First-principles data

HfTe (space group P-6m2) by r²SCAN+rVV10, from the Fermi surface => mean plasma frequency 0.90 eV
CaMnB4 (space group Pbam) by r²SCAN, harmonic => lowest optical phonon at Γ (negative if imaginary) by r2SCAN 159 cm⁻¹, highest phonon at Γ without the LO shift by r2SCAN 907 cm⁻¹, lowest phonon among the waves that double the cell (negative if imaginary) by r2SCAN 94 cm⁻¹, most imaginary phonon (negative, or 0 if there is none) by r2SCAN 0 cm⁻¹, top of the phonon spectrum by r2SCAN 907 cm⁻¹, mean phonon frequency by r2SCAN 496 cm⁻¹
KBe4As3 (space group P4/mmm) by r2SCAN meta-GGA => net magnetic moment 0.00 μB per atom
Nb3S2 (space group I4/mmm) by rev-vdW-DF2 => volume 17.1 Å³ per atom
Ba2BiAlTe3Se2 (space group Cmc2_1) by r2SCAN meta-GGA => density 5.64 g/cm³, energy above competing phases 23 meV/atom, cohesive energy 3.78 eV/atom
KVO3 (space group Pbcm) by HSE06 hybrid DFT => calculated band gap 4.62 eV [experiment: band gap 3.1 eV (powder, 295 K, diffuse reflectance)]
Na3AlNb2O6 (space group R-3m), temperature: 300 by r2SCAN meta-GGA => lattice thermal conductivity in its best direction at 300 K by the Boltzmann equation in r2SCAN 29.23 W/(m K), mean lattice thermal conductivity with one isotope of each element at 300 K by the Boltzmann equation in r2SCAN 20.97 W/(m K), share of the heat-carrying phonons' scattering that is by four-phonon collisions at 300 K by the Boltzmann equation in r2SCAN 6.8 %, free path beyond which half of the heat is carried at 300 K by the Boltzmann equation in r2SCAN 29.1 nm, lattice thermal conductivity along a at 300 K by the Boltzmann equation in r2SCAN 29.23 W/(m K), lattice thermal conductivity along b at 300 K by the Boltzmann equation in r2SCAN 29.23 W/(m K)
TaW2ReS8 (space group Amm2) by r2SCAN meta-GGA => calculated Kane energy of the transition across the least direct gap 0.02 eV
CsKTiMoN4 (space group P2_13), temperature: 300 by Boltzmann equation in PET-MAD, on a structure that the potential relaxed and DFT didn't => mean lattice thermal conductivity at 300 K by the Boltzmann equation in a learned potential 1.55 W/(m K), lattice thermal conductivity in its best direction at 300 K by the Boltzmann equation in a learned potential 1.55 W/(m K), lattice thermal conductivity in its worst direction at 300 K by the Boltzmann equation in a learned potential 1.55 W/(m K), ratio of the best direction's lattice thermal conductivity to the worst's at 300 K by the Boltzmann equation in a learned potential 1.00, mean lattice thermal conductivity with one isotope of each element at 300 K by the Boltzmann equation in a learned potential 1.55 W/(m K), mean width of the phonons, as a share of their frequency, at 300 K by the Boltzmann equation in a learned potential 4.43 %
NbN (space group P-62m) by r2SCAN meta-GGA => density 7.75 g/cm³, energy above competing phases -103 meV/atom, cohesive energy 6.95 eV/atom, states at Fermi level 0.12 per eV per atom [experiment: NbN (NaCl type, Fm-3m): cohesive energy 7.405 eV per atom; NbN (cubic, Fm-3m): density 8.36 g/cm³ (theoretical (X-ray) density)]
Rh3Zn2Al (space group Cmmm) by r2SCAN meta-GGA => phonon-limited resistivity at 300 K along the best direction in r2SCAN, with any correction for spin-orbit coupling 3.92 μΩ cm
orthorhombic Sb2Se3 (space group Pnma), temperature: 600, bands: hse06, carriers: electrons, doping: 19 by r²SCAN's bands fitted to HSE06's (with spin-orbit coupling) => band gap of the bands used, in HSE06 with spin-orbit coupling 1.31 eV
Cu2Ag2SnP10 (space group Cm) by HSE06 hybrid DFT => net magnetic moment 0.00 μB per atom
Si7Se12S2 (space group C2) by HSE06 hybrid DFT => formation energy -0.56 eV per atom
(11-20) MoO3 surface (space group P6_3/m) by r2SCAN meta-GGA => surface energy 0.31 J/m²
Th2NiB10 (space group Pbam) by r2SCAN meta-GGA => highest vibration at Γ, without the longitudinal shift 1179 cm⁻¹, lowest optical vibration 85 cm⁻¹, root-mean-square frequency of the vibrations 603 cm⁻¹
InGa2AlBi2Sb2 (space group R3m), gap: HSE06, wavelength: 365, period: 100, width: 27, height: 150 by Meep, on r²SCAN => wire-grid extinction ratio at 365 nm 55.9 dB, wire-grid transmittance at 365 nm 65 %
CuPdO2 (space group Pmmm) by HSE06 hybrid DFT => formation energy -0.61 eV per atom
SbSe (space group P2_1/m), temperature: 600, bands: hse06, carriers: electrons, doping: 19 by strained cells' stresses (r²SCAN+rVV10) => longitudinal modulus, as AMSET was given it 45 GPa
CdZnSeS (space group R3m) by HSE06 hybrid DFT => net magnetic moment 0.00 μB per atom
(010) Mg6Pd3Sn surface (space group Cmmm) by r2SCAN meta-GGA => work function 3.26 eV
BaSnTeO6 (space group P312) by r2SCAN meta-GGA => volume 15.9 Å³ per atom
(001) La3Ti2Ge2Si2N11 surface (space group P4_2bc) by r2SCAN meta-GGA (remark: may be polar) => surface energy 2.10 J/m²
Tl2Ga3Al3Te10 (space group R32) by r2SCAN meta-GGA => bulk modulus 19 GPa
ScCoC2 (space group P4/nmm) by r2SCAN meta-GGA => net magnetic moment 0.00 μB per atom
AsTeSe4 (space group C2/m) by r²SCAN+rVV10 => volume 25.1 Å³ per atom
AlN (space group F-43m) by DD-r²SCANH => excess of the least direct gap over the band gap by DD-r2SCANH 1.03 eV
Cs3LiSi4As4Te4 (space group R3m) by r2SCAN meta-GGA => formation energy -0.45 eV per atom
Cu2Al2Te3Se (space group Fmm2), carriers: electrons by full matrix elements in PBEsol, on HSE06's bands => electron mobility from full matrix elements 790 cm²/(V s)
(103) Rb2GaAlSn4 surface (space group I-42d) by r2SCAN meta-GGA (remark: perhaps lowered by a distortion) => surface energy 0.42 J/m²
(110) CoSb3 skutterudite surface, treated as non-magnetic by r2SCAN meta-GGA (remark: may be polar) => surface energy 0.98 J/m²
Na3LiFeH6 (space group R-3c) by HSE06 hybrid DFT => calculated least direct gap 3.73 eV